Computed values

compound & symmetry & case & theory & remark & result & measured \\
\hline
MnSe & - & (001) surface slab, around 8 angstroms thick, outermost manganese swapped out for nickel & PBE & - & electronic DOS in a window of about ±0.2 eV centered on the Fermi energy 0.714 states/eV per atom; spin polarisation of the electronic states near the Fermi level 5.23 %; maximum site-projected spin moment 4.098 Bohr magnetons & - \\
CuAg2Sb & Pmn21 & - & PBEsol & - & lattice constant a 4.579 Å; cell parameter along the b axis 5.156 Å; unit-cell parameter c 5.858 Å; D_calc 9.630 g/cc; ⟨dNN⟩ 2.801 Å; minimum interatomic distance 2.779 Å & - \\
Mg4Ca2As3N & Cm & - & PET-MAD-S 1.6 (machine-learned potential) & - & ΔHf -0.99 eV/atom & - \\
CdI2-type FeI2 & - & atomically thin sheet, 4 layers thick & rev-vdW-DF2 & not the ground state & work function Φ 5.15 eV & - \\
GaSb & I-4m2 & (1 0 0) surface plane, 8.3 Å thin film & PBE & - & work function Φ 4.46 eV & GaSb (F-43m): work function 4 eV (single crystal, (100) face, p-type) \\
ReMo3S8 & Pmm2 & In(Mo) (site 3 of 3), substitution level 1/6 & PBE+D3(BJ) & - & ΔE_sub 5.08 eV & - \\
PdTe2 & - & (10-10) film, about 10 Å thick, with S for the outermost Te & PBE & - & calculated energy gap 0.00 eV & - \\
FeMnTe2 & P-3m1 & (10-10) surface plane, 10.8 Å thin film & PBE & - & work function Φ 4.61 eV & - \\
Ta2CaO6 & P42/mnm & (1 0 0) surface plane, 4.9 Å thin film & PBE & - & E_vac − E_CBM 4.31 eV & - \\
Cd4PbS5 & C2/m & (0 1 0) surface plane, 7.8 Å thin film & PBEsol & - & E_surf 0.56 J/m² & - \\
WTa & Cmmm & (1 0 0) surface plane, 8.1 Å thin film & PBE & - & electronic DOS in a window of about ±0.2 eV centered on the Fermi energy 1.037 states/eV per atom & - \\
Ge7Si & P3m1 & neutral v(Ge) (site 3 of 7), 32-atom simulation cell, Si-rich chemical potentials & MACE-MPA-0 (machine-learned potential) & - & defect formation enthalpy ΔHf 2.15 eV & - \\
laitakarite (Bi4Se3) & - & neutral v(Se) (6-fold site), 28 atoms per supercell & PBE+D3(BJ) & - & mean outward relaxation of the nearest neighbours around the defect -0.112 Å; maximum atomic displacement in the host lattice 0.144 Å & - \\
ZrHfO4 & I41/a & - & PBEsol & - & lattice constant a 5.056 Å; unit-cell parameter c 10.32 Å; D_calc 8.403 g/cc; ⟨dNN⟩ 2.070 Å; minimum interatomic distance 2.070 Å & - \\
HfZrSeS5 & Pm & - & PBE+D3(BJ) & - & volume per atom 20.6 Å^3/atom & - \\
MoGeSi & P21/m & (0 1 0) surface plane, 3.4 Å thin film & PET-OMAD-S (machine-learned potential) & - & E_surf 2.11 J/m² & - \\
B2 ZnTi & Pm-3m & neutral v(Ti), 32-atom simulation cell, Zn-rich chemical potentials & WC & doubtful: it includes the strain energy of another functional's geometry & defect formation enthalpy ΔHf 2.04 eV & - \\
orthorhombic TiBaO3 & - & - & PBE & - & lattice constant a 3.982 Å; cell parameter along the b axis 5.808 Å; unit-cell parameter c 5.860 Å; D_calc 5.714 g/cc; ⟨dNN⟩ 2.069 Å; avg. distance from Ba to its 12 NNs 2.887 Å & a = 3.99, b = 5.669, c = 5.682 Å (diffraction, on the paper's own axes); TiBaO3 (P4mm): density 5.9 g/cm³ (single crystal, given as specific gravity) \\
Al5PAs4 & Cm & (0 1 0) surface plane, 6.0 Å thin film & PBEsol & - & ⟨dNN⟩ 2.409 Å; slab thickness d between the centres of the outermost atoms 4.482 Å; minimum interatomic distance 2.330 Å & - \\
Al2InN3 & - & (11-20) surface slab, approximately 10 Å thick, indexed in the unit cell of the ordered structure & r2SCAN & - & E_vac − E_CBM 3.81 eV & - \\
Zn3Mg3Se5O & R3 & neutral v(Zn) (site 1 of 3), 24 atoms per supercell & HSEsol & doubtful: the moment doesn't fit the electron count, so bands are partly filled on this k-mesh & calculated largest gap near EF 1.662 eV; calculated E_gap (HOMO-LUMO) 0.000 eV; net μ_spin per cell 0.989 Bohr magnetons; maximum site-projected spin moment 0.392 Bohr magnetons & - \\
L10 FePt & P4/mmm & (1 1 0) surface plane, 7.6 Å thin film & PBEsol & - & net magnetic moment μ 1.65 μB per atom & - \\
Pt5NiSi3 & Amm2 & (010) surface, 5.6 Å film & PBEsol & - & electronic DOS in a window of about ±0.2 eV centered on the Fermi energy 0.480 states/eV per atom & - \\
HfTiSi4 & F222 & (110) surface, 8.4 Å film & r2SCAN & doubtful: it includes the strain energy of another functional's geometry & E_surf 2.22 J/m² & - \\